In4B3N6P (R3m); DFT-HSE06; calculated electronic band gap 0.41 eV
MnCo2InN (P4/mmm), +1.6% strain applied along the [001] axis; mBEEF; average DOS within approximately ±0.2 eV of the Fermi level 0.389 states/eV per atom; spin polarization near the Fermi level -50.87 %; largest atomic spin magnetic moment 3.315 μB
TaIr3Ga2 (P4/mmm), pressure: 5 GPa; r2SCAN-L; cell volume per atom 14.4 Å3/atom
Cs4Se2TeS3 (P1), ordered P1 structure with 25% unlike-atom pairs; DFT-HSE06 (remark: doubtful: a label or description may not fit the structure that was computed); energy measured from that of the P1 ordering with an unlike-pair fraction of 75% 0.000 meV per atom
Rb2MnF4 (I4/mmm); DFT-r2SCAN; B_0 46 GPa
YScCO (P63mc), on the lattice of YAlCO; DFT-HSE06; calculated minimum direct band gap 2.552 eV; median optical transition energy 5.354 eV
C16H6S6 (C2/c), pressure: 2 GPa; HSE06+D3(BJ); electron effective mass 2.28 m_e
Ti3Ni2Al (P4/mmm); DFT-HSE06; calculated electronic band gap 0.00 eV
rock-salt HgS (Fm-3m); vdW-DF3-opt1; average DOS within approximately ±0.2 eV of the Fermi level 0.482 states/eV per atom; ⟨v_F⟩ 5.813 10⁵ m/s; G_VRH 18.92 GPa; Hill Young's modulus E_H 52.55 GPa; ΔE (vs. P3221 phase) 112.7 meV per atom; Poisson's ratio (Voigt–Reuss–Hill average) 0.389
ScHfYTi5 (Amm2), on the lattice of ScHfZrTi5; DFT-PBEsol; calculated electronic band gap 0.00 eV
La2Ni2SnSiP2 (P4mm); DFT-PBEsol; elastic constant C33 126.5 GPa; elastic constant C44 25.84 GPa; Poisson's ratio (Voigt–Reuss–Hill average) 0.314; aggregate compressional wave velocity V_P 4.612 km/s; transverse wave speed c_T in a polycrystalline solid 2.401 km/s; Debye temperature (elastic) 294.2 K
PtAl5 (P-3m1); r2SCAN+SOC; average DOS within approximately ±0.2 eV of the Fermi level 0.362 states/eV per atom
PtRh4 (I4/m); optB88-vdW; average DOS within approximately ±0.2 eV of the Fermi level 1.465 states/eV per atom
Zr3TaGa2 (P-3m1); PET-OMat-S (machine-learned potential); elastic constant C44 48.61 GPa; Poisson's ratio (Voigt–Reuss–Hill average) 0.316; aggregate compressional wave velocity V_P 4.638 km/s; transverse wave speed c_T in a polycrystalline solid 2.405 km/s; Debye temperature (elastic) 298.5 K
Zr2MoAg (P4/mmm); RPA@r2SCAN; ΔE_f -0.07 eV per atom
WP (Fm-3m); DFT-r2SCAN; ΔE_f 0.43 eV per atom
Cs4CdZnGe2 (C2/m), +1.5% (001) biaxial strain; r2SCANh; calculated minimum direct band gap 0.954 eV
Gd2CuO4 (I4/mmm); PBEsol+SOC; average DOS within approximately ±0.2 eV of the Fermi level 0.113 states/eV per atom; largest atomic spin magnetic moment 6.730 μB; maximum magnitude of the site-projected orbital moment 0.018 μB
CaMn2Sb2 (P-3m1); N12 (remark: not the ground state); net spin moment 0.93 μ_B/atom
γ-Si3N4 (Fd-3m), -1.6% strain applied along the [110] axis; HSE06+BSE; refractive index at 589 nm including excitonic effects 2.258; vs experiment: unstrained Si3N4 (amorphous): refractive index = 2.05 (infrared)
Al7Sb5As2 (R3m); MACE-MPA-0 (machine-learned potential); G_VRH 25.71 GPa; Hill Young's modulus E_H 67.06 GPa; elastic constant C11 94.65 GPa; elastic constant C12 38.38 GPa; elastic constant C13 35.56 GPa; elastic constant C33 105.7 GPa
AgTe2O5 (C2/c); r2SCAN+D3(BJ) (remark: doubtful); minimum distance from O to its nearest neighbors 1.866 angstrom
Au5AgSb (P4/mmm), -4.5% (100) biaxial strain; SCAN+rVV10; average DOS within approximately ±0.2 eV of the Fermi level 0.350 states/eV per atom; energy relative to the unstrained structure 22.89 meV per atom; half-trace of the in-plane stress tensor (compression negative) -4.926 GPa
RbTlSc2Te4 (P-6m2); GAM; electron effective mass 0.92 m_e
HfSnO4 (Pm); DFT-PBEsol (remark: doubtful); Poisson's ratio (Voigt–Reuss–Hill average) 0.382; aggregate compressional wave velocity V_P 4.734 km/s; transverse wave speed c_T in a polycrystalline solid 2.071 km/s; Debye temperature (elastic) 307.6 K
CuNbS3 (P2_1/m); rev-vdW-DF2; ΔE_f -0.79 eV per atom
Y2GeC (P63/mmc); SevenNet-l3i5 (machine-learned potential) (remark: without LO-TO splitting); highest optical phonon frequency at Γ 377 1/cm
chalcopyrite MgGeAs2, pressure: 0.5 GPa; DFT-PBEsol; B_0 59 GPa
ordered GeSe0.5Te0.5 (Pmn2_1), +2.4% equibiaxial strain in (010), other strain components zero; DFT-HSE06; calculated minimum direct band gap 1.168 eV
V3PbC (Cmcm), at 8 GPa; OFR2; average DOS within approximately ±0.2 eV of the Fermi level 0.630 states/eV per atom
YbPt (Pm-3m), +2.4% (111) biaxial strain; PET-OMat-S (machine-learned potential); cell volume per atom 20.8 Å3/atom; vs experiment: unstrained YbPt (Pnma): volume = 20.63 Å³/atom (diffraction)
Sr2YBiO2Te3 (Cm), +2.4% biaxial strain in the (001) plane; DFT-PBEsol (remark: doubtful); electron effective mass 0.65 m_e